Calculated properties

Crystal	Space group	System	lab value	Functional	Remark	Result
GaNiPdTi	F-43m, no. 216	-	-	M06-SX	-	average volume per atom 13.8 A^3/atom
As4BeMgSn2	I-4, no. 82	-	-	DFT-r2SCAN	doubtful	electron effective mass 0.09 m0
Pt5Sr	P6/mmm, no. 191	(10-10) in-plane biaxial strain of +2.4%	-	CHGNet 0.3.0 (machine-learned potential)	-	wavenumber of the lowest-lying optical phonon at the Brillouin zone centre (negative if imaginary) 44.14 cm⁻¹
zinc hexafluorostannate	R-3, no. 148	(0001) in-plane biaxial strain of +1.5%	-	r²SCAN+D3(BJ)	-	average ε∞ 2.229; orientationally averaged refractive index in the long-wavelength limit 1.493; signed birefringence (nε − nω) 0.009
Mg2N2Sr	P-3m1, no. 164	(0001) in-plane biaxial strain of -1%	-	PET-OMAD-S+D3(BJ) (machine-learned potential)	-	lattice thermal conductivity (κxx + κyy + κzz)/3 at 300 K 13.23 W/m·K; in-plane (⊥ c) lattice thermal conductivity at 300 K 15.20 W/m·K; lattice contribution to the c-axis thermal conductivity at 300 K 9.287 W/m·K; mean κ_lat of the monoisotopic crystal at T = 300 K 13.50 W/m·K
SnGe	F-43m	at 2 GPa	-	WC	-	mean density of states in a window of roughly ±0.2 eV centred on EF 0.034 states/eV per atom
CaMn2P2	P-3m1, no. 164	-	-	LDA+U	-	magnetization M 0.55 μB per atom
I4Li2Mg	C2/m, no. 12	-	-	DFT-PBEsol	-	polycrystalline transverse sound velocity 1.283 km/s; Debye characteristic temperature from elastic data 134.5 K
Ba2O9SrTi3	P3m1, no. 156	-	-	DFT-PBEsol	-	wavenumber of the lowest-lying optical phonon at the Brillouin zone centre (negative if imaginary) 98.25 cm⁻¹; average ε∞ 6.090; lattice thermal conductivity (κxx + κyy + κzz)/3 at 300 K 4.085 W/m·K; in-plane (⊥ c) lattice thermal conductivity at 300 K 4.131 W/m·K; lattice contribution to the c-axis thermal conductivity at 300 K 3.995 W/m·K; mean κ_lat of the monoisotopic crystal at T = 300 K 4.094 W/m·K
AuPdZn	Cm, no. 8	-	-	r²SCAN+SOC	-	mean density of states in a window of roughly ±0.2 eV centred on EF 0.218 states/eV per atom
PbSi3Sn4	R3m, no. 160	-	-	DFT (LDA)	-	elastic stiffness coefficient c33 114.1 GPa; elastic stiffness coefficient c44 29.26 GPa; polycrystalline Poisson's ratio ν (Hill average) 0.258; polycrystalline longitudinal sound velocity 4.116 km/s; polycrystalline transverse sound velocity 2.349 km/s; Debye characteristic temperature from elastic data 256.0 K
BaMgO8Si2Sr2	P-3m1, no. 164	-	-	MACE-MPA-0 (machine-learned potential)	-	wavenumber of the lowest-lying optical phonon at the Brillouin zone centre (negative if imaginary) 43.55 cm⁻¹
HfSi2	P6222	-	-	RPA@r²SCAN	-	formation energy from the elements -0.40 eV/atom
Cd2MgS3	P63mc	-	-	DFT-r2SCAN	-	average volume per atom 24.5 A^3/atom
InS2Y	R-3m, no. 166	-	-	SOGGA	doubtful	electron effective mass 0.67 m0
NiAl4	R-3m	-	-	r²SCAN-L	-	average volume per atom 14.3 A^3/atom
BiLi2SbSe4	P2/m, no. 10	-	-	DFT-PBEsol	doubtful	average ε∞ 13.70; orientationally averaged refractive index in the long-wavelength limit 3.701
disilver trioxide	Fdd2, no. 43	uniaxial strain ∥ [001]: +3%, transverse dimensions constant	-	DFT-r2SCAN	-	theoretical direct band gap 0.889 eV
marshite (cuprous iodide)	-	at p = 0.5 GPa	CuI (F-43m) at ambient pressure: volume = 27.74 Å³/atom (diffraction)	DFT (LDA)	-	average volume per atom 25.1 A^3/atom
RbZnSbI6	P312	-	-	DFT-PBEsol	-	wavenumber of the lowest-lying optical phonon at the Brillouin zone centre (negative if imaginary) 20.62 cm⁻¹; average ε∞ 4.801; orientationally averaged refractive index in the long-wavelength limit 2.191; signed birefringence (nε − nω) -0.442
CuGaLaSr	F-43m, no. 216	-	-	DFT-r2SCAN	-	mean density of states in a window of roughly ±0.2 eV centred on EF 0.676 states/eV per atom; Fermi-surface average of vF 4.503 10⁵ m/s; directionally averaged bare plasma frequency 4.307 eV; ρ0λ averaged over transport directions 15.00 10⁻¹⁶ Ω m²
CuIO6Sr	P312, no. 149	+0.75% uniaxial deformation along [1-100]	-	DFT-PBEsol	-	maximum local spin moment 0.913 μ_B; strain energy 0.309 meV per atom; uniaxial tensile stress (negative in compression) 0.973 GPa
Ti3InO	Pm-3m	-	-	HISS	-	mean density of states in a window of roughly ±0.4 eV centred on EF 0.304 states/eV per atom; spin polarisation near the Fermi level 79.06 %; maximum local spin moment 1.178 μ_B
IrPtCu2Al4	P3m1	-	-	optB88-vdW	doubtful: it includes the strain energy of another functional's geometry	formation energy from the elements -0.60 eV/atom
In2GaAlP4	Cm	-	-	r²SCAN+D4	-	static εr 11.4
YAuO2	R-3m	-	-	LAK	-	formation energy from the elements -2.59 eV/atom
tetracobalt nitride	Pm-3m, no. 221	+2% uniaxial deformation along [111]	-	WC	-	magnetization M 1.24 μB per atom
Mn8Pd	I4/mmm, no. 139	-	-	vdW-DF2	-	mean density of states in a window of roughly ±0.2 eV centred on EF 1.435 states/eV per atom
CuPbSr	P6_3/mmc, no. 194	-	-	DFT-PBEsol	-	wavenumber of the lowest-lying optical phonon at the Brillouin zone centre (negative if imaginary) 46.92 cm⁻¹
AuCo2Fe2Ti	Imm2, no. 44	-	-	CHGNet 0.3.0 (machine-learned potential)	without LO-TO splitting	ω_max(Γ) 243 cm⁻¹
wolframite-type NiMoO4	P2/c	+1% biaxial strain in the (010) plane	-	r²SCAN+rVV10	not the ground state	magnetization M 0.33 μB per atom
B2OPbS5Zr	P1, no. 1	-	-	DFT-PBEsol	-	theoretical band-gap energy 1.38 eV